Simulation summary

Crystal, Space group, Case, experimental value, Functional, Remark, Result
layered perovskite Sr2MoO4, I4/mmm, +2.4% shear strain between [110] and [001], -, v2-sregTM, -, density of states within about 0.2 eV of the Fermi energy 0.361 states/eV per atom
GePb2C2Sn, I-4m2, -, -, OFR2, -, density of states within about 0.2 eV of the Fermi energy 0.425 states/eV per atom
S1 Ti2, P63/mmc, same cell size and shape as Ti2Se, -, DFT-LDA, -, density of states within about 0.2 eV of the Fermi energy 0.802 states/eV per atom
Pd1 Pt1 Ta6, Pm-3, under uniaxial strain of +0.8% in the [111] direction, -, r2SCAN meta-GGA, -, density of states within about 0.2 eV of the Fermi energy 1.005 states/eV per atom; E(ε) − E(0) 0.720 meV/atom; stress along the uniaxial loading direction (positive for tension) 1.678 GPa
RhNi4, I4/mmm, +2% biaxial strain in the (001) plane, -, r2SCAN meta-GGA, -, density of states within about 0.2 eV of the Fermi energy 1.185 states/eV per atom; near-EF spin polarization -70.33 %; max. atomic spin moment ms 0.882 μ_B; orbital magnetic moment of the most magnetic element 0.063 μ_B; E(ε) − E(0) 7.750 meV/atom; mean in-plane normal stress in the tension-positive convention 4.908 GPa
Ag4 Fr3 Rb1, Pmmm, -, -, r2SCAN meta-GGA, -, "density of states within about 0.2 eV of the Fermi energy 0.050 states/eV per atom; G_Hill 5.73 GPa; VRH Young's modulus 14.26 GPa; Poisson's ratio νH in the Hill approximation 0.244; polycrystalline longitudinal sound velocity 1.735 km s⁻¹; speed of sound (shear waves, polycrystal) 1.010 km s⁻¹"
VMnAl2, P4/mmm, -, -, PBEsol+SOC, -, density of states within about 0.2 eV of the Fermi energy 0.717 states/eV per atom; max. atomic spin moment ms 2.258 μ_B; max. abs. orbital moment on a single atom 0.024 μ_B
Ag2 Al1, Pmmn, (001) in-plane biaxial strain of -0.5%, -, HSE06 hybrid DFT, -, density of states within about 0.2 eV of the Fermi energy 0.286 states/eV per atom
Y5PAs4, Immm, -, -, OFR2, -, density of states within about 0.2 eV of the Fermi energy 0.090 states/eV per atom
Hf1 N2 Si1 Zr4, P-6m2, "under biaxial strain of +2.4% in the (0001) plane, other dimensions fixed", -, HSE12s, -, density of states within about 0.2 eV of the Fermi energy 0.578 states/eV per atom
Pd4 Ti3, I4/mmm, -, -, HSE06 hybrid DFT, -, density of states within about 0.2 eV of the Fermi energy 0.574 states/eV per atom
Hg1 Sb1 Zn1, P63mc, -, -, HSE06 hybrid DFT, doubtful, density of states within about 0.2 eV of the Fermi energy 0.405 states/eV per atom
Cd1 Mg1 O4 Sn2, Cmmm, same cell size and shape as MgCdZn2O4, -, DFT (PBEsol), -, density of states within about 0.2 eV of the Fermi energy 0.257 states/eV per atom
Mn2O3, R-3, -, "Mn2O3 (Pbca): ordered moment 3.1 μB (for Mn, 2 K, neutron powder diffraction)", PBEsol+SOC, -, density of states within about 0.2 eV of the Fermi energy 0.615 states/eV per atom; max. atomic spin moment ms 2.383 μ_B; max. abs. orbital moment on a single atom 0.003 μ_B
Bi3 K1 Zn4, P4/mmm, -, -, DFT (PBEsol), -, density of states within about 0.2 eV of the Fermi energy 0.189 states/eV per atom
Co2 Nb1 Ru2 Zr1, Imm2, -, -, r2SCAN+rVV10, -, density of states within about 0.2 eV of the Fermi energy 1.098 states/eV per atom